Calculations on neutral antisite As on the P sublattice (site 3 of 6) in In₄Al₃P₆As (P1) (supercell of 28 atoms) with HSE06 yield a computed widest gap in the density of states around E_F of 1.980 eV and a computed occupied-unoccupied gap of 1.980 eV.
Calculations on a neutral Br vacancy in HgC4N2H4Br2 (C2/m) (26-atom cell) with DSH (remark: doubtful) yield a computed widest gap in the density of states around E_F of 2.259 eV.
Calculations on Bi substituting for Cd in Cu2CdGeS2Te2 (C2) (1 in 4) with EV93 yield a computed widest gap in the density of states around E_F of 0.225 eV and a computed occupied-unoccupied gap of 0.000 eV.
Calculations on the neutral Ge vacancy in a sheet of SrGe₂As₂ (supercell of 35 atoms) with HSEsol yield a computed widest gap in the density of states around E_F of 0.581 eV.
In experiments on undoped MgSiO3 (enstatite, Pbca), the band gap is 8.8 eV (300 K, normal-incidence specular reflectance). Calculations on a Se dopant on a Si site in MgSiO₃ post-perovskite (Cmcm) (Se doping level: 16.7%) with LDA yield a computed widest gap in the density of states around E_F of 2.826 eV and a computed occupied-unoccupied gap of 2.826 eV.
With r2SCAN0, we obtain for a Cs dopant on a Rb site in Rb₂HfF₆ (P3̄m1) (site fraction 1/6) a computed widest gap in the density of states around E_F of 10.87 eV and a computed occupied-unoccupied gap of 10.87 eV.
With DD-r2SCANH, we obtain for In₃AlP₂As₂ (Amm2) a computed widest gap in the density of states around E_F of 1.460 eV and a computed occupied-unoccupied gap of 1.460 eV.
With LDA, we obtain for a Cd dopant on a Ga site (4-fold site) in Ca₂Ga₂O₅ (Ima2) (Cd doping level: 25%) (remark: doubtful: the moment doesn't fit the electron count, so bands are partly filled on this k-mesh) a computed widest gap in the density of states around E_F of 2.363 eV and a computed occupied-unoccupied gap of 0.000 eV.
Measurements on undoped MgGeO3 (Pbca) find an optical gap of 5.68 eV (polycrystal, 295 K, diffuse reflectance). Calculations on Si substituting for Ge in clinopyroxene MgGeO3 (C2/c) (1 in 8) with TM yield a computed widest gap in the density of states around E_F of 3.106 eV and a computed occupied-unoccupied gap of 3.106 eV.
Measurements on undoped SrTiO3 (Pm-3m) find a band gap of 3.2 eV (powder, photoelectrochemical photocurrent spectrum). With GW (G0W0@r2SCAN), we obtain for a Ni dopant on a Ti site in cubic perovskite SrTiO₃ (Ni doping level: 25%) a computed widest gap in the density of states around E_F of 1.819 eV and a computed occupied-unoccupied gap of 1.819 eV.
Calculations on a neutral Bi vacancy (site 4 of 4) in GeBi4S7 (Cm) (36-atom cell) with HSE06 (remark: doubtful) yield a computed widest gap in the density of states around E_F of 0.703 eV.
With HSE12s, we obtain for the neutral Ga vacancy (site 1 of 2) in InGa₂AlP₄ (P3m1) (supercell of 32 atoms) (remark: doubtful: the moment doesn't fit the electron count, so bands are partly filled on this k-mesh) a computed widest gap in the density of states around E_F of 0.837 eV, a computed occupied-unoccupied gap of 0.000 eV, a total spin magnetic moment of the cell of 2 Bohr magnetons and a maximum spin magnetic moment on a single atom of 0.259 Bohr magnetons.